Measurements on SrTa2O6 (Pnma) find a band gap of 4.4 eV (powder, diffuse-reflection absorption spectroscopy). We ran HSE06 hybrid DFT on orthorhombic strontium metatantalate (space group Pnma) and found that its calculated maximum gap around the Fermi energy is 4.861 eV and its calculated highest occupied to lowest unoccupied eigenvalue gap is 4.861 eV.
When Heusler TiNi2Al is calculated with r²SCAN+rVV10, the density of states within about 0.2 eV of the Fermi energy is 0.819 states/eV per atom and the Fermi-surface average of vF is 3.226 10⁵ m/s.
We ran HSEsol on CdMo11Ir4 (space group P1) (middle pair) and found that its density of states within about 0.4 eV of the Fermi energy is 0.715 states/eV per atom.
When a neutral Co-on-Ga antisite in orthorhombic Fe3Co3Ga2 (space group Pmmm) (pure-element reservoirs, 32-atom supercell) is calculated with r2SCAN meta-GGA, the formation energy E_f is 0.20 eV.